Calculated properties

- SrNi₂Zn₂ in #139: r²SCAN energy of formation -0.13 eV per atom
- Pt2TlBi in P-6m2: r²SCAN energy of formation -0.23 eV per atom
- TlSmTe₂ in #166: r2SCAN+rVV10 shear modulus 21 GPa, Young's modulus 53 GPa
- CaPt(OH)₆ in #146: r2SCAN+rVV10 net moment 0.00 μB per atom
- Ba2UTiO6 in I4/mmm: r2SCAN+U largest atomic moment 0.88 μB, magnetisation 0.00 T, lead of parallel spins over the best other order -2 meV per magnetic atom
- Mg₂CoMnO₄ in #160: r2SCAN+U volume 9.8 Å³ per atom
- Rb₂AgVSe₄ in #70: GGA-PBE volume 32.8 Å³ per atom [experimental value: volume 30.71 Å³/atom (diffraction)]
- RbCuF₄ in #140, double counting: following, kelvin: 600: PBEsol+DMFT at 600 K with no U on the anions magnetic ions' share of the states at the poorer edge of the gap by DMFT, taken as 0 if there is no gap or a wide band sets it 0.0 %